Simulation summary

AgSe [Pnma] by GGA-PBE -> ρ 6.653 g/cm³, nearest-neighbor distance averaged over all atoms 2.577 Å, a 19.92 Å, unit cell dimension b 8.174 Å, c 4.582 Å, average distance from the Se site to its first coordination shell 2.788 Å
FeCu6GeS8 [F-43m], at a pressure of 5 GPa by GGA-PBEsol -> a 10.19 Å, ρ 4.809 g/cm³, nearest-neighbor distance averaged over all atoms 2.191 Å, minimum distance from S to its nearest neighbors 2.139 Å, longest S bond length in the first coordination shell 2.229 Å, relative volume change -4.833 %
InPS4 [I-4] by GGA-PBEsol -> heat of formation -0.50 eV per atom
FePt3 [P4/mmm], uniaxial strain ∥ [100]: +0.8% by PET-OMat-S (machine-learned potential) -> total energy per atom referenced to zero strain 0.432 meV per atom, tension-positive uniaxial stress 1.161 GPa
TaVSi4 [Amm2], same cell size and shape as TiTaSi4 by GGA-PBEsol -> density of states N(E) averaged over approximately E_F ± 0.2 eV 0.577 states/eV per atom
AlScO3 [R32], biaxial ε_∥ = +1.5%, (11-20) plane by rigid-ion Morse (force field) -> volume 10.3 Å³ per atom; vs expt.: unstrained AlScO3 (Pnma): volume 9.30 Å³/atom (283 K, diffraction)
RuTiSr2O6 [P4/mmm], biaxial ε_∥ = +1.5%, (001) plane by optB88-vdW -> density of states N(E) averaged over approximately E_F ± 0.2 eV 0.366 states/eV per atom, total energy per atom referenced to zero strain 5.163 meV per atom, direction-averaged in-plane stress σ_ip (positive for tension) 4.832 GPa
GaInSe2 [P4/mmm] by LDA -> minimum optical phonon frequency ω_min at the Γ point (imaginary modes negative) 51.97 cm^-1
HfTa3CN3 [Amm2] by PET-OMat-S (machine-learned potential) -> minimum optical phonon frequency ω_min at the Γ point (imaginary modes negative) 99.02 cm^-1
In2SbBi [P4mm], at a pressure of 6 GPa by vdW-DF2 -> volume 30.4 Å³ per atom
Hf2SrBaO6 [Pmm2] by MACE-MPA-0 (machine-learned potential) -> volume 14.5 Å³ per atom
fluorite-type CoSi2 [Fm-3m], -3% uniaxial strain along [111] by GGA-PBEsol -> a 5.291 Å, ρ 5.166 g/cm³, nearest-neighbor distance averaged over all atoms 2.266 Å, minimum distance from Si to its nearest neighbors 2.266 Å, longest Si bond length in the first coordination shell 2.300 Å, mean transverse strain ε_trans 0.865 %; vs expt.: unstrained CoSi2 (Fm-3m): a = 5.365 Å (300 K); unstrained CoSi2 (cubic, Fm-3m): density 4.9 g/cm³ (298 K)
sylvite (KCl) by r²SCAN -> a 6.289 Å, ρ 1.991 g/cm³, nearest-neighbor distance averaged over all atoms 3.144 Å, minimum distance from Cl to its nearest neighbors 3.144 Å, longest Cl bond length in the first coordination shell 3.144 Å; vs expt.: a = 6.27 Å (NaCl type), density 1984 kg/m³ (sylvine)
Zn2HgTe3 [P63mc] by r²SCAN -> minimum optical phonon frequency ω_min at the Γ point (imaginary modes negative) 17.78 cm^-1
MoWTe4, 2D sheet by PBE+rVV10L -> conduction band minimum below the vacuum level 3.64 eV
Hg6SSe2Te3 [P3m1] by Stillinger-Weber (force field) -> volume 30.2 Å³ per atom
NbCrS2O10 [P4] by SevenNet-0 (machine-learned potential) -> bulk elastic modulus 40 GPa
V2Nd2O7 [Fd-3m] by GGA-PBEsol -> volume 11.7 Å³ per atom
NiPd2Si6 [I4/mmm] by GGA-PBE -> volume 15.4 Å³ per atom
K2ClBr [R-3m], +0.5% biaxial strain in the (0001) plane by r2SCAN+D3(BJ) -> volume 32.8 Å³ per atom
ZnHgSeTe [P3m1] by GGA-PBEsol (remark: without LO-TO splitting) -> highest optical phonon frequency at Γ 176 cm^-1
In4Se3S [P3m1] by r2SCAN+D3(BJ) -> electron effective mass m* 0.13 m_0
gamma-WO3, applied [100]–[010] shear of +5.4% by GGA-PBE -> total energy per atom referenced to zero strain 7.746 meV per atom, τ_shear 3.239 GPa
Al2PAs [R3m], +0.5% biaxial strain in the (0001) plane by r2SCAN+D3(BJ) -> volume 21.6 Å³ per atom
Sn2GeSe6, sheet, +1.5% biaxial strain in its plane by GGA-PBEsol -> nearest-neighbor distance averaged over all atoms 2.616 Å, vertical height h between the lowest and highest atoms 3.081 Å, minimum distance from Sn to its nearest neighbors 2.720 Å, longest Sn bond length in the first coordination shell 2.720 Å
Mo2WNb [Fm-3m] by PET-OMat-S (machine-learned potential) -> minimum optical phonon frequency ω_min at the Γ point (imaginary modes negative) 179.6 cm^-1
W3Nb2C2N3 [P-6m2], biaxial ε_∥ = +2%, (0001) plane by GGA-PBEsol -> density of states N(E) averaged over approximately E_F ± 0.2 eV 0.265 states/eV per atom
CuPt-ordered Ga2PAs by GGA-PBE -> a 3.977 Å, c 19.49 Å, ρ 4.578 g/cm³, nearest-neighbor distance averaged over all atoms 2.411 Å, minimum distance from P to its nearest neighbors 2.385 Å, longest P bond length in the first coordination shell 2.419 Å
SnSiO4 [P21] by GGA-PBE -> heat of formation -2.05 eV per atom
BiNbLi2O6 [R3] by LDA -> electron effective mass m* 0.61 m_0
HfO2 [P42/nmc], -1% biaxial strain in the (110) plane by CHGNet 0.3.0+D3(BJ) (machine-learned potential) -> minimum optical phonon frequency ω_min at the Γ point (imaginary modes negative) -98.11 cm^-1
Ga4PAs2Sb [P1], 60% unlike-species pairs, P1 ordering by GGA-PBEsol -> energy relative to the Cm ordering -0.667 meV per atom